{"formula": "Ca3 O4 Pt1", "sg": "I4/mmm, tetragonal", "xc": "GGA-PBEsol", "εs": 43.1}
{"formula": "Co1 Pt3", "sg": "C2/m, monoclinic", "case": "under biaxial strain of +3.6% in the (001) plane", "xc": "HSE", "magnetization M [Bohr magnetons per atom]": 0.86, "measured": "unstrained Co0.25Pt0.75 (Pm-3m): saturation moment per atom 0.7 μB"}
{"formula": "LaGa2Ge2", "sg": "P-3m1", "xc": "MACE-MPA-0 (machine-learned potential)", "enthalpy of formation [eV atom⁻¹]": -0.45}
{"formula": "LiCu2Sb2", "sg": "I4/mmm", "xc": "GGA-PBEsol", "lowest optical-branch frequency at the BZ center (negative for an imaginary mode) [cm⁻¹]": -98.89}
{"formula": "L10 IrMn", "sg": "P4/mmm", "xc": "SCAN", "magnetization M [Bohr magnetons per atom]": 0.00}
{"formula": "As1 Ba1 Mn1", "sg": "P4/nmm, tetragonal", "xc": "HSEsol", "remark": "doubtful: it relaxed to a cell whose proportions differ from the given one's by over 8%", "calculated energy band gap [eV]": 0.00}
{"formula": "Cu1 Li1 Pt2", "sg": "Pmmm, orthorhombic", "xc": "GGA-PBEsol", "atomic volume [Å³ per atom]": 13.3}
{"formula": "Cd1 Pb1 Se1 Te1", "sg": "P3m1, trigonal", "case": "under 4.5 GPa", "xc": "PET-OMat-S+D3(BJ) (machine-learned potential)", "lowest optical-branch frequency at the BZ center (negative for an imaginary mode) [cm⁻¹]": 14.86}